orthorhombic LaScO3 [Pnma] by r2SCAN meta-GGA => net magnetization 0.00 Bohr magnetons per atom
Hg3ZnS4 [P-43m] by r²SCAN+rVV10 => density 6.92 g/cm3, decomposition energy (negative if stable) 42 meV atom⁻¹, cohesive energy of the solid 2.41 eV/atom
MnRh4Sn6 [I-42m], (11-1) surface by r2SCAN meta-GGA => surface energy σ 1.27 J m⁻²
Hf2Ti3Ge4 [P21/c] by r2SCAN meta-GGA => net magnetization 0.00 Bohr magnetons per atom
LaIr2Ga3 [Cmcm], (130) surface by r2SCAN meta-GGA => work function 3.75 eV
Li2AgF5 [C2/c] by r2SCAN meta-GGA => net magnetization 0.00 Bohr magnetons per atom
TaTc [Pm-3m] by r2SCAN meta-GGA => bulk modulus K 274 GPa
Rb4H4Te2O10·10H2O [P-1] by r²SCAN+rVV10 => V/N 10.3 Å^3/atom
Ca2Ga7Ge [P-4m2] by r2SCAN meta-GGA => net magnetization 0.00 Bohr magnetons per atom
MgSiAsP [I212121] by diffusion Monte Carlo on cohesion (with LDA's fixed nodes, against r²SCAN) => cohesive energy correction ΔE_coh from diffusion quantum Monte Carlo -0.03 eV/atom
Li4MgGe [P6/mmm] by the RPA on the bulk modulus (on r²SCAN's orbitals) => B_0 (RPA) 33.8 GPa
WMn3B4 [Pm] by r2SCAN meta-GGA => elastic shear modulus 188 GPa, Young's modulus (Y) 453 GPa
Ti2MnFe3 [P63/mmc] by r2SCAN meta-GGA => net magnetization 1.16 Bohr magnetons per atom
omega-phase Zr by r2SCAN meta-GGA => bulk modulus K 97 GPa [experimental value: bulk modulus = 104 GPa (ultrasonic interferometry at 6.9-10.9 GPa)]
KLi2Sb [Fm-3m] by r²SCAN+rVV10 => net magnetization 0.00 Bohr magnetons per atom
Hf3SiO8 [I-42m] by the RPA on formation and cohesion (on r²SCAN's orbitals) => random-phase-approximation (RPA) formation energy -3.56 eV/atom, RPA cohesive energy 7.16 eV/atom
C5H10N2F2 [C2/c] by r²SCAN+rVV10 => density 1.48 g/cm3, decomposition energy (negative if stable) 262 meV atom⁻¹, cohesive energy of the solid 4.24 eV/atom
Ta2TeSe2 [P21/m] by r2SCAN meta-GGA => bulk modulus K 73 GPa
SrCa3Mg4Si8O24 [P2] by r2SCAN meta-GGA => net magnetization 0.00 Bohr magnetons per atom
ScI3 [R-3] by r²SCAN+rVV10 => enthalpy of formation -1.44 eV/atom [experimental value: formation enthalpy = -552 kJ/mol (FeCl3 type, 298 K)]
TlInS2-III by r2SCAN meta-GGA => density 6.59 g/cm3, decomposition energy (negative if stable) -21 meV atom⁻¹, cohesive energy of the solid 3.30 eV/atom
Mn2Sn3O8 [C2/m] by r²SCAN+U => density 5.83 g/cm3, decomposition energy (negative if stable) 57 meV atom⁻¹
Cu5FeO8 [F-43m] by r²SCAN+U => max. atomic moment 3.72 μ_B, magnetic polarization J 0.25 T, FM stabilisation energy against the most favourable competing order -86 meV per magnetic atom
Al2SiS [I-42d] by r²SCAN+rVV10 => V/N 21.5 Å^3/atom
ZrGeTe4 [Cmc21] by r²SCAN+rVV10 => density 6.21 g/cm3, decomposition energy (negative if stable) -24 meV atom⁻¹, cohesive energy of the solid 3.92 eV/atom
Ca4Hf4O11 [Pm] by r2SCAN meta-GGA => bulk modulus K 148 GPa
Cr23C6 [Fm-3m] by DFT (PBEsol) => density 7.42 g/cm3, decomposition energy (negative if stable) -6 meV atom⁻¹, total DOS at the Fermi energy 0.66 per eV per atom [experimental value: density = 6.75 g/cm³ (complex fcc)]
NaV2O4 [Pmmn] by r²SCAN+U => enthalpy of formation -2.40 eV/atom
ordered Hf0.75Zr0.25N [Pm-3m] by r2SCAN meta-GGA => elastic shear modulus 163 GPa, Young's modulus (Y) 409 GPa
NaIO3 [Pnma] by diffusion Monte Carlo on cohesion (with LDA's fixed nodes) => diffusion Monte Carlo cohesive energy 2.97 eV/atom
LiFeSiO4 [Pc] by r²SCAN+U => net magnetization 0.00 Bohr magnetons per atom
LiMgAs [P4/nmm] by the relaxation of a second structure type (r²SCAN+rVV10) => change in DFT band gap on going to the half-Heusler structure -0.03 eV, relative change in volume on going to the half-Heusler phase -3.8 %